Simulation summary

Calculations on CaV2O4 in Fddd with r2SCAN+U yield a bulk modulus of 114 GPa.

With DFT-HSE06, we obtain for C2O2N2Br2 in P21/c a theoretical least direct gap of 3.59 eV.

Calculations on CaAgBi2 in P4/nmm with r2SCAN+rVV10 yield a density of 8.80 g/cm³, an energy above competing phases of 43 meV/atom, a cohesive energy of 3.06 eV/atom and a states at Fermi level of 0.44 per eV per atom.

With r2SCAN+rVV10, we obtain for chalcopyrite BeSnAs2 a volume of 22.0 Å³ per atom.

Calculations on the neutral In vacancy (V_{In}) in Bi3InS6 in R3m (In-rich) with DFT-r2SCAN yield a formation energy of 4.09 eV.

Calculations on Cr2SiO4 in Fddd with DFT-r2SCAN yield a largest atomic moment of 2.88 μB, a magnetisation of 0.00 T and a lead of parallel spins over the best other order of -218 meV per magnetic atom.

Calculations on Y2FeCrO6 in P21/c with DFT-r2SCAN yield a volume of 11.1 Å³ per atom.

Calculations on the (013) surface of Co2Ge in Pnma with RPBE yield a work function of 4.58 eV.

Calculations on the (0001) surface of Pd12Au6Sn in R-3 with DFT-r2SCAN yield an adsorption energy of whole H2O in r2SCAN of -0.43 eV.

With HSE06+D3, we obtain for Pb7MgTi12O32 in Cm a theoretical band gap with spin-orbit coupling of 2.76 eV, a density of 6.23 g/cm³ and an energy above competing phases of 64 meV/atom.

With GW (G0W0 from r2SCAN), we obtain for Ag2Hf(PO4)2 in P-3 (start: r²SCAN) a theoretical band gap of 5.75 eV.

With r2SCAN0, we obtain for Sr23CuHf4O32 in Cm a theoretical band gap of 4.17 eV.

With r2SCANh, we obtain for Cu2HgSnTeSe3 in Cm a theoretical band gap of 0.24 eV.

Calculations on HgGaSbTe in Pmn21 with DFT-HSE06 yield a formation energy of -0.27 eV per atom.

Calculations on Ba3Fe10SnO20 in C2/m with DFT-HSE06 yield a theoretical band gap of 3.80 eV.

With r2SCAN+rVV10, we obtain for PrIrBr in P-3m1 (remark: 4f moments left out) a net magnetic moment of 0.00 μB per atom.

Calculations on Nb5B6 in Cmmm with r2SCAN+rVV10 yield a shear modulus of 217 GPa and a Young's modulus of 519 GPa.

Calculations on Mg2CdZn2Se5 in C2 with r2SCAN+rVV10 yield a density of 4.57 g/cm³, an energy above competing phases of 20 meV/atom and a cohesive energy of 3.23 eV/atom.

Calculations on ZnO (temperature: 300, carriers: electrons, doping: 19) with DFT-r2SCAN yield a mobility of electrons at 300 K by AMSET along the second-best axis of 373 cm²/(V s), a share of polar phonons in the pure crystal's scattering of electrons at 300 K of 67 %, a rate at which polar phonons scatter electrons in the pure crystal at 300 K of 15.7 per ps, a mobility with 10¹⁹ electrons per cm³ at 300 K by AMSET of 213 cm²/(V s), a conductivity with 10¹⁹ electrons per cm³ at 300 K by AMSET of 341 S/cm and a peak power factor with electrons at 300 K by AMSET along the best axis of 3.7 μW/(cm K²).

Calculations on SrPbO2 in P21/m with r2SCAN+rVV10 yield a net magnetic moment of 0.00 μB per atom.

Calculations on Fe5SiB2 in I4/mcm with revTPSS yield a theoretical band gap of 0.00 eV. When it is measured, the band gap is 0 eV (metallic, no gap).

Calculations on inverse spinel Zn2SnO4 in Imma with the study of doping limits (r2SCAN, against HSE06's band edges) yield a n-type doping limit below the conduction-band bottom of -0.63 eV and a p-type doping limit above the valence-band top of 1.30 eV.

Calculations on the (1 0 1) surface of ErMnSi in Pnma with DFT-r2SCAN (remark: on (101), O next to Er, H to Er and Mn) yield a barrier to splitting adsorbed H2O in r2SCAN of 0.25 eV and a transition-state energy for splitting H2O in r2SCAN of -0.777 eV.

With DD-RSH-CAM with spin-orbit coupling, we obtain for BaSn3S4 in Pm a theoretical excess of the least direct gap over the band gap by DD-RSH-CAM of 0.00 eV.